Computed values

SevenNet-0 (machine-learned potential) run on Hf2GeO6 [P-3m1] (remark: without LO-TO splitting) finished: maximum zone-center phonon frequency (no LO-TO splitting) = 596 cm⁻¹
WC run on lithium cadmium zinc fluoride Li2CdZnF6 [R3], +0.8% [11-20] uniaxial strain finished: volume per atom = 11.1 A^3/atom
PBEsol run on Ta3PtSi4 [Pm], +1% biaxial strain in the (001) plane finished: DOS within ~0.2 eV of EF = 0.508 states/eV per atom, strain energy Es = 1.732 meV/atom, average in-plane normal stress (+ tensile, − compressive) = 1.821 GPa
HSE06@PBE run on strontium calcium tungsten oxide Sr2CaWO6 [Fm-3m], P = 6 GPa finished: calculated smallest direct gap = 4.798 eV [experiment: Sr2CaWO6 (P21/c) at ambient pressure: band gap 3.6 eV (powder, diffuse reflectance)]
r2SCAN run on anatase-type ZrO2 (remark: doubtful) finished: direction-averaged hole mass mh (harmonic mean) = 1.206 m_0
r2SCAN run on ScZn2Se3F [P-6m2], P = 4 GPa finished: unit-cell parameter a = 3.720 Å, unit-cell parameter c = 9.877 Å, crystal density = 6.055 g/cm^3, average nearest-neighbor distance = 2.475 Å, shortest Se–neighbor distance in the first coordination shell = 2.599 Å, maximum first-shell bond length around selenium = 2.905 Å
PBEsol run on Mn2Fe2CoNi3 [P4mm], at 20 GPa (remark: doubtful) finished: DOS within ~0.2 eV of EF = 1.168 states/eV per atom, spin polarisation of the electronic states near the Fermi level = -1.44 %
PBEsol run on NiAg intermetallic [R-3m], +1% [0001] uniaxial strain finished: min. optical phonon freq. at Γ (imag. as negative) = 109.2 cm⁻¹
LDA run on Ge2NBr [Pmn2_1] finished: G_VRH = 23.20 GPa, aggregate Young's modulus Y (VRH) = 56.97 GPa, polycrystalline Poisson's ratio ν (Hill average) = 0.228
r2SCAN run on cadmium zinc oxide CdZnO2 [P3m1], -1.5% biaxial strain parallel to (0001) finished: volume per atom = 13.8 A^3/atom
HSEsol run on aluminum nitride AlN [P6_3/mmc], uniaxial ε_[11-20] = +1.5%, ε⊥ = 0 finished: calculated energy band gap = 6.12 eV [experiment: unstrained AlN (phase not stated): band gap 6.2 eV (298 K, second group's measurement, ±0.1 eV, optical absorption)]
HSE06@PBE run on cadmium aluminum niobium sulfide Cd2AlNbS6 [R3] finished: calculated energy band gap = 2.13 eV
MACE-MPA-0 (machine-learned potential) run on Bi [P4/nmm] finished: volume per atom = 34.8 A^3/atom [experiment: Bi (R-3m): volume 35.07 Å³/atom (78 K, diffraction)]
vdW-DF run on NaAuTe [P63/mmc], -1% uniaxial strain along [0001] finished: strain energy Es = 0.166 meV/atom, σ (uniaxial, tension positive) = -0.227 GPa
PBEsol run on zinc-blende ZnS [F-43m], +0.5% biaxial strain in the (111) plane finished: unit-cell parameter a = 5.366 Å, crystal density = 4.188 g/cm^3, average nearest-neighbor distance = 2.320 Å, shortest Zn–neighbor distance in the first coordination shell = 2.320 Å, maximum first-shell bond length around zinc = 2.325 Å, εzz (z normal to the (111) plane) = -0.318 % [experiment: unstrained ZnS (F-43m): a = 5.41 Å (quoted from Landolt-Börnstein); unstrained ZnS (cubic, F-43m): density 4.079 g/cm³ (single crystal, 302 K)]
HSE06@PBE run on KAgCl2 [P-3m1] finished: calculated energy band gap = 4.15 eV
PBE+D3(BJ) run on ScHS2 [Cmc2_1], +0.5% biaxial strain parallel to (010) finished: volume per atom = 19.0 A^3/atom
PBE+D3(BJ) run on Sb4S3Se3 [P2_1/m], -0.5% biaxial strain parallel to (001) finished: volume per atom = 24.8 A^3/atom
HSE06 run on NaBaCeAsO6 [F-43m] finished: calculated energy band gap = 3.67 eV
r2SCAN run on KCNSe [Pbcm] (remark: doubtful) finished: direction-averaged hole mass mh (harmonic mean) = 1.411 m_0
PBE run on LaIrSi3 [I4mm] finished: formation energy per atom = -0.86 eV/atom
GW (G₀W₀@PBE) run on MoSeTe [P-6m2], -1% biaxial strain parallel to (0001) (remark: doubtful) finished: calculated smallest direct gap = 1.078 eV
r2SCAN run on HfV2TiSi4 [R3m], on the lattice of HfTa2TiSi4 finished: DOS within ~0.2 eV of EF = 0.715 states/eV per atom
PBE run on cesium rubidium chloride CsRbCl2 [P4/mmm], -1% biaxial strain parallel to (001) finished: min. optical phonon freq. at Γ (imag. as negative) = 36.95 cm⁻¹, relative permittivity εr (electronic contribution, averaged over directions) = 2.698